Computed values

hexagonal diamond Si (P6_3/mmc, #194), -2.4% equibiaxial strain in (11-20) by DFT (r2SCAN) → out-of-plane strain ε⊥ for the (11-20) orientation 1.228 %
Cd6PbS3Se4 (R3m, #160) by DFT (r2SCAN) → volume 22.7 Å3/atom
Ta-Co compound Ta3Co (Cmcm, #63) by DFT-PBEsol → Debye temperature derived from elastic moduli 248.4 K
SbAlI6 (C2/m) by r²SCAN+D3(BJ) → average electron effective mass 1.04 mₑ
C2FeN3Ti4 (R3m, #160) by GFN1-xTB (tight binding) → volume 8.6 Å3/atom
In6S7 (indium sulfide) (P2_1/m, #11) by MACE-MPA-0 (machine-learned potential) → volume 24.1 Å3/atom [measured: volume = 22.86 Å³/atom (diffraction)]
Mn-Co-Pt compound MnCo4Pt (P2/m, #10), uniaxial [100] strain of +4.5%, laterally clamped by PBEsol+DMFT → largest screened d-shell local moment in the paramagnetic phase 3.428 μ_B, maximum instantaneous local moment of a d shell 3.620 μ_B
Ni-Ag-Ga compound Ni3Ag3Ga2 (Pmmm, #47) by hybrid DFT (HSE06) → calculated band gap Eg 0.00 eV
Hg3S2Sn3Te4 (Pm, #6) by DFT-PBEsol → N(E) within ~0.4 eV of EF 0.298 states/eV per atom
C14H14N4O6 (P-1), +1.5% uniaxial strain along [100] by r²SCAN+D3(BJ) → average transverse strain -0.404 %
Ti-Ru-Co-Ni compound Ti4RuCo4Ni (P4/mmm, #123) by DFT-PBEsol → calculated band gap Eg 0.00 eV
GeSe2Sn (P2_1/m, #11) by r²SCAN0 (remark: doubtful: it includes the strain energy of another functional's geometry) → energy relative to the P21/c ordering 9.843 meV per atom
Co-Pt-Cu compound Co5PtCu (I4mm, #107) by hybrid DFT (HSE06) → calculated band gap Eg 0.00 eV
Ti3NbMn4 (Pmmm) by PET-OMat-S (machine-learned potential) → volume 13.6 Å3/atom
Ti-Fe-Ga compound Ti3Fe4Ga (P4/mmm, #123), under biaxial strain of +4.5% in the (001) plane, other dimensions fixed by TM (remark: doubtful) → N(E) within ~0.2 eV of EF 0.684 states/eV per atom
BaZrN2 (barium zirconium nitride) (R-3m, #166), +1.6% equibiaxial strain in (10-10) by DFT (LDA) → calculated band gap Eg 0.00 eV [measured: unstrained BaZrN2 (P4/nmm): band gap = 1.97 eV (polycrystal, optical absorption edge)]